Calculated properties

bcc Fe(111) surface (Im-3m, no. 229), 4.0 Å film
functional: optB88-vdW
net magnetic moment μ: 2.57 Bohr magnetons per atom

EuPd2Si2(100) surface (I4/mmm, no. 139), 4.2 Å film
functional: PBE
remark: doubtful: it includes the strain energy of another functional's geometry
specific surface energy: 1.18 J/m^2

ZrCl4 (P2/c, no. 13)
functional: PBE+D3(BJ)
avg. distance from Zr to its 6 NNs: 2.497 Å

ZrTi4N5(001) surface (I4/m, no. 87), 4.3 Å film
functional: r2SCAN
remark: doubtful
density of states N(E) averaged over approximately EF ± 0.2 eV: 0.481 states/eV per atom

ZB GaAs(110) surface, 10.2 Å film
functional: HSE06@PBE
CBM depth below vacuum: 3.91 eV
experimental value: electron affinity 4.07 eV (single crystal, (110) face, photoelectric threshold minus gap)

Pt3NiAl6 (P3m1), (11-20) surface, 4.2 Å film
functional: PBEsol
density of states N(E) averaged over approximately EF ± 0.2 eV: 0.583 states/eV per atom

InGaPSb (R3m), Zn substituting for Ga, 1 in 7
functional: PBE
density of states N(E) averaged over approximately EF ± 0.4 eV: 0.155 states/eV per atom

LiP5 (Pna21, no. 33), point defect Si_P (site 5 of 5), 1 in 20
functional: PBE
length of lattice vector a: 10.57 Å
b: 6.717 Å
cell parameter along the c axis: 6.617 Å
mean distance between the dopant and its 2 nearest neighbours: 2.322 Å
relative change in mean atomic volume: 0.562 %

In3GaSe2TeS (P31m, no. 157)
functional: r2SCAN+D4
calculated Eg: 0.76 eV

PtSn4 (Ccce), (001) surface, 9.6 Å film
functional: PBE
WF: 4.32 eV
experimental value: PtSn4 (orthorhombic PtSn4, Ccce): work function 4.7 eV (film, (010) face, photoemission secondary electron cut-off)

In2AlAsSb2 (P3m1, no. 156), point defect Si_In (next to 4 Sb), 12.5% Si
functional: PBEsol
length of lattice vector a: 4.388 Å
cell parameter along the c axis: 10.81 Å
mean distance between the dopant and its 4 nearest neighbours: 2.616 Å
relative change in mean atomic volume: -1.503 %

akimotoite (MgSiO3), (11-20) facet, 4.7 Å film
functional: r2SCAN
CBM depth below vacuum: 2.43 eV

cubic Laves phase CaAl2, point defect Zr_Ca, 6.25% Zr
functional: r2SCAN
density of states N(E) averaged over approximately EF ± 0.4 eV: 0.439 states/eV per atom

InGa3Se4 (P21/m, no. 11), 2D slab, 1 layer
functional: r2SCAN+D4
cleaving energy: 0.22 J/m^2

Ga3AlO6 (Cm, no. 8), point defect Al_Ga^0 (site 1 of 3), 30-atom cell, from the pure elements
functional: optB88-vdW
remark: doubtful: it includes the strain energy of another functional's geometry
formation energy: -3.32 eV

2H-MoS2 (P63/mmc, no. 194), under +0.75% of biaxial strain in the (0001) plane
functional: PBE
calculated maximum gap around the Fermi energy: 0.785 eV
calculated gap between the highest occupied and lowest unoccupied levels: 0.785 eV